Ge1 Pt2 Si1 Ta2 (Pm); DFT-HSE06; computed electronic band gap 0.00 eV
CeTiGe (P4/nmm), (100) surface, 4.0 Å film; DFT-HSE06; computed electronic band gap 0.00 eV; vs measured: bulk CeTiGe (P4/nmm): band gap = 0 eV (a metal, no gap)